Simulation summary

- Nd2NiO4 (space group I4/mmm), under 3 GPa: rigid-ion Morse (force field) (remark: not the ground state) volume 13.2 Å^3/atom; vs experimental value: Nd2NiO4 (I4/mmm) at ambient pressure: volume = 12.96 Å³/atom (diffraction)
- Cd2SeTe (space group R3m): r²SCAN+rVV10 min. optical phonon freq. at Γ (imag. as negative) 28.34 cm-1
- Pb6S5Se (space group C2/m): r2SCAN distance from lead to the closest atom in its first coordination shell 2.962 Å, longest Pb bond length in the first coordination shell 3.052 Å
- Au4Ag5In3 (space group P3m1): PET-OMat-S (machine-learned potential) c11 128.1 GPa, c12 77.76 GPa, c13 61.32 GPa, c33 143.5 GPa, c44 12.80 GPa
- Cs2Na2Sb2O5 (space group Cm), (010)-plane biaxial strain: +2%: MACE-MPA-0 (machine-learned potential) volume 26.6 Å^3/atom
- nickel metavanadate (NiV2O6), nanosheet, under an in-plane biaxial strain of +0.5%: PBEsol ⟨d_NN⟩ 1.718 Å, out-of-plane distance between the outermost atoms 6.046 Å, distance from oxygen to the closest atom in its first coordination shell 1.640 Å, longest O bond length in the first coordination shell 1.785 Å
- CsHoMnSe3 (space group Cmcm): PBE formation energy from the elements -1.59 eV atom⁻¹
- alumotantite (aluminum tantalate), (010)-plane biaxial strain: -0.8%: PBEsol volume 9.9 Å^3/atom; vs experimental value: unstrained AlTaO4 (Pbcn): volume = 10.06 Å³/atom (diffraction)
- Zr10CrSb5 (space group I422), uniaxial strain ∥ [110]: -1%: revPBE D(E) averaged from about 0.4 eV below to about 0.4 eV above E_F 0.875 states/eV per atom, strain energy E_s 1.316 meV per atom, σ (uniaxial, tension positive) -1.876 GPa
- GeSi5N8 (space group Pm), uniaxial strain ∥ [001]: -1.5%: GFN1-xTB (tight binding) computed E_g^dir 4.265 eV
- Ag3Sb (space group Pmmn): PBEsol formation energy from the elements 0.01 eV atom⁻¹; vs experimental value: formation enthalpy = -0.5199 kJ/mol (powder)
- Ba2GaTaO6 (space group P4/mmm), (100)-plane biaxial strain: +1.2%: r2SCAN volume 13.5 Å^3/atom